Q: What does MACE-MPA-0 (machine-learned potential) give for ordered GaP0.6As0.4 (space group R3m) (remark: without LO-TO splitting)?
A: The ω_max(Γ) is 356 cm^-1.

Task: estimate the HSE06@PBE result for ordered Sn0.5Ge0.5O2 (space group Cmmm) (-0.75% biaxial strain in the (001) plane).
Answer: calculated smallest direct gap 2.849 eV

Task: estimate the r²SCAN+D3(BJ) result for PHF2 (space group P2_12_12_1) (+1% biaxial strain in the (001) plane) (remark: doubtful).
Answer: CBM effective mass 0.80 m_0

Task: estimate the PBE result for GeSb2Te4 (space group I-4m2).
Answer: V/N 32.4 Å³ per atom

Q: What does SevenNet-0+D3(BJ) (machine-learned potential) give for LaYAlGaO6 (space group R3) (+3% biaxial strain in the (0001) plane)?
A: The energy difference ΔE with respect to the unstrained lattice is 23.26 meV atom⁻¹ and the mean in-plane normal stress in the tension-positive convention is 10.93 GPa.

Task: estimate the SCAN result for Ag6CSe (space group P-6m2) (at 12 GPa).
Answer: near-Fermi-level density of states (DOS, window half-width ≈ 0.2 eV) 0.236 states/eV per atom

Task: estimate the PBEsol result for B2 NiAl (space group Pm-3m).
Answer: near-Fermi-level density of states (DOS, window half-width ≈ 0.2 eV) 0.414 states/eV per atom and average electron speed at the Fermi level 7.347 10⁵ m/s

Q: What does rSCAN give for a freestanding sheet of SnO?
A: The conduction band minimum below the vacuum level is 2.48 eV.

Task: estimate the PBEsol result for LuAgZnP2 (space group P3m1).
Answer: θ_D from the mean sound velocity 311.5 K

Q: What does PBE give for Ga5P4As (space group Imm2)?
A: The density is 4.248 g/cc, the mean nearest-neighbour distance is 2.392 Å, the unit-cell edge length a is 3.929 Å, the length of lattice vector b is 19.63 Å, the unit cell dimension c is 5.548 Å and the average distance from the Ga site to its 4 nearest neighbors is 2.405 Å.

Q: What does PET-MAD-S 1.6 (machine-learned potential) give for In6GaTe6Se (space group R3m) (+2% biaxial strain in the (0001) plane)?
A: The V/N is 29.5 Å³ per atom.

Task: estimate the PBEsol result for SrCdF4 (space group R-3m) (at 12 GPa) (remark: without LO-TO splitting).
Answer: ω_max(Γ) 386 cm^-1

Task: estimate the PET-OMat-S (machine-learned potential) result for ordered Si0.5Ge2.5Sb4 (space group Pm).
Answer: V/N 31.8 Å³ per atom

Task: estimate the PBEsol result for Mg2ZrO4 (space group Imma) (+2% uniaxial strain along [010]).
Answer: CBM effective mass 1.26 m_0

Task: estimate the HSE06 result for a freestanding sheet of Sn2BiNbO6.
Answer: ionisation energy 6.10 eV

Q: What does PBE give for ZrCr3N4 (space group R-3m)?
A: The density is 6.433 g/cc, the mean nearest-neighbour distance is 2.107 Å, the unit-cell edge length a is 3.068 Å, the unit cell dimension c is 28.80 Å and the average distance from the Cr site to its 6 nearest neighbors is 2.109 Å.

Q: What does RPBE give for GaVC2 (space group P6_3mc)?
A: The calculated band gap is 0.40 eV.

Q: What does PBEsol give for TiPtPd2Si4 (space group Pm) (on the lattice of TiPtNi2Si4)?
A: The calculated band gap is 0.00 eV.

Task: estimate the PBE+D3(BJ) result for Sr3Fe2O5Br2 (space group I4/mmm) (+0.5% biaxial strain in the (001) plane) (remark: not the ground state).
Answer: out-of-plane strain ε_⊥ for the (001) orientation -0.698 %

Q: What does r²SCAN+D3(BJ)-ATM give for TaMoS4 (space group P-6m2)?
A: The E_form is -1.15 eV per atom.

Task: estimate the MACE-MPA-0 (machine-learned potential) result for isoferroplatinum (Pt3Fe) (remark: not the ground state).
Answer: bulk modulus K 248 GPa

Q: What does LDA (VWN) give for β-LiAl (space group Fd-3m) (-2% biaxial strain in the (111) plane)?
A: The near-Fermi-level density of states (DOS, window half-width ≈ 0.2 eV) is 0.171 states/eV per atom and the average electron speed at the Fermi level is 5.541 10⁵ m/s.

Task: estimate the PET-OMat-S (machine-learned potential) result for SrAuAs (space group P6_3/mmc) (+3% biaxial strain in the (10-10) plane, other dimensions held) (remark: without LO-TO splitting).
Answer: ω_max(Γ) 133 cm^-1

Q: What does HSE06@PBE give for ZnCdGeSiO6 (space group R3) (+3% uniaxial strain along [0001])?
A: The calculated band gap is 4.01 eV.

Q: What does PBE give for PdNi2Sn2 (space group Pmma)?
A: The unit-cell edge length a is 5.419 Å, the length of lattice vector b is 4.197 Å and the unit cell dimension c is 7.184 Å.

Q: What does revPBE give for Sc2Y3GaN6 (space group P4mm) (remark: doubtful: it includes the strain energy of another functional's geometry)?
A: The E_form is -1.51 eV per atom.

Q: What does r²SCAN+rVV10 give for Hf2Nb3N5 (space group P-6m2)?
A: The near-Fermi-level density of states (DOS, window half-width ≈ 0.2 eV) is 0.333 states/eV per atom.

Q: What does PBEsol give for AgCu4NiSn2 (space group Amm2) (+1% biaxial strain in the (100) plane)?
A: The near-Fermi-level density of states (DOS, window half-width ≈ 0.2 eV) is 0.391 states/eV per atom and the mean in-plane normal stress in the tension-positive convention is 1.466 GPa.

Experiment gives unstrained B6O (R-3m) a volume of 7.37 Å³/atom (diffraction).
Task: estimate the r²SCAN result for α-B6O (-1.5% uniaxial strain along [0001]).
Answer: V/N 7.2 Å³ per atom

Task: estimate the WC result for a freestanding sheet of GeS (+2.4% biaxial strain in its plane).
Answer: CBM effective mass 0.22 m_0

Task: estimate the PBE result for K2TeCl3Br3 (space group R3m).
Answer: V/N 33.5 Å³ per atom

Q: What does HSEsol give for Sc2GeSiO7 (space group Cm)?
A: The calculated band gap is 6.48 eV.